When the (010) surface plane of monoclinic Ag$_{2}$Ni$_{3}$Sn$_{2}$ in Cm (6.0 Å thin film) is calculated with r²SCAN+rVV10, the electron work function is 4.51 eV.
When the (110) surface plane of orthorhombic AlB$_{2}$Re$_{2}$ in Cmmm (5.8 Å thin film) is calculated with DFT-PBE, the electron work function is 4.81 eV.
When the (110) surface plane of tetragonal tantalum arsenide in I4$_{1}$md (7.3 Å thin film) is calculated with DFT-PBEsol, the electron work function is 4.29 eV.
We ran DFT (LDA) on a Sn atom occupying a Sb lattice site in a sheet of BiGeSbSe$_{4}$ (1 out of 4) (remark: doubtful) and found that its electron work function is 5.47 eV.
We ran PW91 on the (110) surface plane of orthorhombic CoNiPt$_{2}$ in Pmmm (4.3 Å thin film) and found that its electron work function is 5.30 eV.
We ran DFT-r2SCAN on the (010) surface plane of orthorhombic ordered W$_{0.5}$Mo$_{0.5}$ in Cmmm (4.5 Å thin film) and found that its electron work function is 4.51 eV.
When the (110) surface of Ti2HfCN2 in I4/mmm (6.6 Å film) is calculated with DFT-PBE, the electron work function is 3.02 eV.
When an ultrathin sheet of NbS$_{3}$TeW is calculated with DFT-PBEsol (remark: doubtful), the electron work function is 5.67 eV.
When the (100) surface of FeB-type HfSi in Pnma (13.7 Å film) is calculated with DFT-PBEsol, the electron work function is 2.83 eV.
We ran DFT-PBE on the (110) surface plane of tetragonal HfN$_{3}$Zr$_{2}$ in I4/mmm (4.6 Å thin film) and found that its electron work function is 2.57 eV.
We ran DFT-r2SCAN on the (010) surface plane of CrB-type NiZr (19.7 Å thin film) and found that its electron work function is 3.66 eV.
When the (11-20) surface plane of trigonal Al$_{6}$NiPt$_{3}$ in P3m1 (6.2 Å thin film) is calculated with DFT-PBEsol, the electron work function is 4.72 eV.
When the (010) surface plane of orthorhombic CoNiSi$_{2}$ in Pmc2$_{1}$ (23.0 Å thin film) is calculated with DFT-PBEsol, the electron work function is 4.25 eV.
We ran DFT-PBEsol on the (11-20) surface plane of rhombohedral ordered SnS$_{0.5}$Se$_{0.5}$ in R-3m (6.2 Å thin film) and found that its electron work function is 4.17 eV.
When a (111)-cut slab of MnPt$_{3}$ (t ≈ 9 Å, outermost Mn atoms replaced with Nb) is calculated with DFT-PBE, the electron work function is 5.37 eV.
We ran BLYP on the (110) surface plane of tetragonal Al$_{4}$W in I4/m (9.3 Å thin film) and found that its electron work function is 3.53 eV.
When the (111) surface plane of AuCu3-type In$_{3}$Sc (7.7 Å thin film) is calculated with DFT-r2SCAN, the electron work function is 4.06 eV.
We ran DFT-PBEsol on the (010) surface plane of orthorhombic GeTa$_{2}$Te in Imm2 (3.6 Å thin film) and found that its electron work function is 4.55 eV.
When the (110) surface of NbP in I41md (8.2 Å film) is calculated with WC, the electron work function is 3.99 eV.
When the (100) surface of WMoSi4 in C2/m (7.8 Å film) is calculated with DFT-PBEsol, the electron work function is 4.52 eV.
We ran DFT (LDA) on the (010) surface of ZrTiSi2 in Pmc21 (10.3 Å film) and found that its electron work function is 3.67 eV.
Measurements on CoSi2 (Fm-3m) find a work function of 4.77 eV (photoemission in ultrahigh vacuum). When the (111) surface plane of CaF2-type cobalt disilicide (12.4 Å thin film) is calculated with vdW-DF, the electron work function is 4.99 eV.
When the (110) surface of MgLaHg2 in Fm-3m (10.5 Å film) is calculated with DFT-PBE, the electron work function is 3.53 eV.
We ran DFT-r2SCAN on the (001) surface plane of orthorhombic TaW$_{2}$ in Fmmm (6.8 Å thin film) and found that its electron work function is 4.96 eV.